| Compound | Space group | System | Functional | Remark | Result | expt. |
|---|---|---|---|---|---|---|
| HgLiPtV | F-43m, cubic | - | r2SCAN meta-GGA | - | formation energy -0.16 eV per atom | - |
| Cs2PoI6 | Fm-3m | - | r2SCAN+D3(BJ)-ATM | - | volume 46.5 Å³ per atom | volume 45.52 Å³/atom (diffraction) |
| CoRu3 | Immm, orthorhombic | lattice fixed to that of Fe3Co | PBEsol+DMFT | - | calculated band gap 0.00 eV | - |
| GaMo6Sn | P4/mmm, tetragonal | - | rMS-RPBEl | - | calculated band gap 0.00 eV | - |
| BaCu2Ru3 | P6/mmm, hexagonal | - | DFT-LDA | - | calculated band gap 0.00 eV | - |
| AlO4W | C2/m, monoclinic | - | DFT (PBEsol) | - | volume 9.9 Å³ per atom | volume 9.78 Å³/atom (diffraction) |
| MoPt3 | R-3m | - | HISS | - | bulk modulus 290 GPa | - |
| C4MoW2Zr | C2/m, monoclinic | - | vdW-DF2 | - | volume 11.8 Å³ per atom | - |
| Se6Sn7Te | C2/m, monoclinic | lattice fixed to that of Ge7Se6Te | DFT-LDA | - | density of states within about 0.4 eV of the Fermi level 0.137 states/eV per atom | - |
| Br3KYb | Pm-3m, cubic | +1.5% biaxial strain parallel to (111), zero out-of-plane strain | HSE06 hybrid DFT | 4f levels left out | calculated smallest direct gap 5.279 eV; hole mass (harmonic mean over directions) 1.387 m_e; energy relative to the unstrained cell 2.397 meV/atom; mean in-plane stress, positive in tension 0.701 GPa | - |
| Cu3Ni3Sn2 | Pm, monoclinic | ε_biax = +1.2% in the (010) plane | r2SCAN meta-GGA | - | lattice constant a 4.739 Å; lattice constant b 4.235 Å; lattice constant c 5.330 Å; density 9.379 g/cm³; mean distance to the nearest neighbour 2.587 Å; shortest distance from Cu to its first shell of neighbours 2.553 Å | - |
| Al2In3P2Sb3 | R3m, rhombohedral | - | r2SCAN meta-GGA | - | volume 29.0 Å³ per atom | - |
| Ga3GeNi4 | R3, rhombohedral | - | r2SCAN meta-GGA | - | volume 12.3 Å³ per atom | - |
| BaSn2O3 | C2/c | at 2 GPa | HSE06 hybrid DFT | - | calculated smallest direct gap 2.236 eV | - |
| beta-indium monoselenide | P63/mmc, hexagonal | -1% uniaxial deformation along [0001] | DD-r2SCANH | - | calculated smallest direct gap 1.465 eV | unstrained InSe (P63/mmc): band gap 1.27 eV (300 K, optical absorption) |
| Bi2O2S (bismuth oxysulfide) | Pnnm, orthorhombic | under 3 GPa | HSE06 hybrid DFT | doubtful: the cell's symmetry or starting geometry may have kept it from a lower structure | calculated band gap 1.55 eV | - |
| Ru3SnZn2 | P-3m1, trigonal | - | PET-OMat-S (machine-learned potential) | without LO-TO splitting | highest zone-center phonon frequency 228 cm⁻¹ | - |
| CuCdSn4O6 | Pm | - | r2SCAN meta-GGA | - | formation energy -1.18 eV per atom | - |
| Pd6SbTe2 | I4mm, tetragonal | - | r2SCAN meta-GGA | - | volume 19.2 Å³ per atom | - |
| PbSnS2 | P4/mmm | - | r2SCAN+SOC | - | volume 25.5 Å³ per atom | - |
| Mn3Ag5 | P2/m | - | r2SCAN meta-GGA | - | formation energy 0.06 eV per atom | - |
| FeH6Rb3 | Fm-3m, cubic | - | HSE06 hybrid DFT | - | volume 16.0 Å³ per atom | - |
| MgZr2Pt4Zn | R-3m | - | r2SCAN meta-GGA | - | volume 16.9 Å³ per atom | - |
| Nb2PtS6 | C2/m, monoclinic | ε_biax = -1.2% in the (001) plane | rev-vdW-DF2 | - | density of states within about 0.2 eV of the Fermi level 0.164 states/eV per atom; energy relative to the unstrained cell 2.453 meV/atom; mean in-plane stress, positive in tension -1.464 GPa | - |